Th3B2C3 [P2/m] (-2% uniaxial strain along [001]) was studied in r²SCAN, where its average volume per atom equals 16 Å³ per atom.
KLaCrO₃ (potassium lanthanum chromium oxide) [Imm2, orthorhombic] was studied in MACE-MPA-0 (machine-learned potential) (remark: not the ground state), where its average volume per atom equals 16 Å³ per atom.
Within PET-OMat-S (machine-learned potential), AuCu₂Sn intermetallic [P6̄m2, hexagonal] is found to have an average volume per atom of 18 Å³ per atom.
δ′-dititanium nitride [I4₁/amd, tetragonal] (-2.4% biaxial strain in the (001) plane) was studied in PET-MAD-S 1.6 (machine-learned potential), where its average volume per atom equals 12 Å³ per atom. In experiments on unstrained Ti2N (I41/amd), the volume is 12.58 Å³/atom (diffraction).